First-principles data

With r²SCAN, we obtain for zirconium tantalum carbide (Zr<sub>3</sub>Ta<sub>8</sub>C<sub>7</sub>) (P-3m1) an energy above competing phases of 15 meV/atom, a cohesive energy of 8.23 eV/atom and a states at Fermi level of 0.22 per eV per atom.
With r²SCAN, we obtain for tantalum tungsten boride (TaWB) (P3m1) a net moment of 0.00 μB/atom.
With r²SCAN, we obtain for the (320) surface of bismuth phosphide (BiP<sub>7</sub>) (P2<sub>1</sub>3) (remark: perhaps lowered by a distortion) a surface energy of 0.26 J/m2.
Calculations on the (100) surface of zirconium selenide (Zr<sub>2</sub>Se) (Pnnm) with r²SCAN yield a surface energy of 1.17 J/m2.
With r2SCAN+rVV10, we obtain for In<sub>2</sub>Ge<sub>2</sub>S<sub>5</sub> (P-3m1) a theoretical band gap of 0.52 eV.
With HSE, we obtain for Ba<sub>3</sub>SbBO<sub>3</sub> (P6<sub>3</sub>/mmc) a theoretical band gap of 2.38 eV.
With r2SCAN+U+rVV10, we obtain for CaMg7Ni2O10 (C2/m) a volume of 9.6 Å³/atom.
Calculations on Ca2Pt2O7 (Fd-3m) with r²SCAN yield a bulk modulus of 163 GPa.
With r²SCAN, we obtain for Zr<sub>4</sub>MoC<sub>2</sub>N<sub>2</sub> (I4/mmm) an energy of formation of -1.24 eV/atom.
Calculations on an oxygen interstitial in LiCa<sub>3</sub>SbO<sub>6</sub> (R-3c) with r²SCAN yield a binding energy of one added O atom of -0.95 eV, a volume that one added O atom takes up of 13.9 Å³ and a change of the cell's net moment with one O atom added of 0.00 μB.
Experimentally, TiSi2 (Fddd) has a volume of 14.14 Å³/atom (diffraction). With GGA-PBEsol, we obtain for C54 TiSi<sub>2</sub> (Fddd) a volume of 13.8 Å³/atom.
With r²SCAN, we obtain for yttrium iron silicide (Y<sub>2</sub>Fe<sub>3</sub>Si<sub>6</sub>) (P-3m1) a density of 5.07 g/cm³, an energy above competing phases of 69 meV/atom, a cohesive energy of 5.03 eV/atom and a states at Fermi level of 0.52 per eV per atom.